optB88-vdW run on SnNi₂La₂ (space group Immm, no. 71), on the lattice of La2Pd2Sn finished: calculated bandgap = 0.00 eV
MS2 run on β-tungsten, -1.2% biaxial strain in the (110) plane finished: N(E) within ~0.2 eV of E_F = 0.304 states/eV per atom
DFT (PBEsol) run on SnSr₄P (space group P4/mmm, no. 123) finished: calculated bandgap = 0.00 eV
PET-OMAD-S (machine-learned potential) run on β-GaAlO₃ finished: volume per atom = 10.1 Å^3/atom
HSE06 hybrid DFT run on Li₂KCsTe₂ (space group P4mm, no. 99) finished: calculated bandgap = 2.90 eV
mBEEF run on AlKSeTe (space group I2₁2₁2₁, no. 24) finished: volume per atom = 33.3 Å^3/atom
r2SCAN meta-GGA run on Cd₂MgSb₂ (space group P3̄m1, no. 164), on the lattice of MgCd2As2 finished: mean nearest-neighbor separation = 2.798 Å, mean distance d_avg of the 7 nearest atoms from the Sb site = 2.828 Å
rSCAN run on 2H-gold, started as hcp finished: volume per atom = 17.6 Å^3/atom [measured: volume = 17.77 Å³/atom (diffraction)]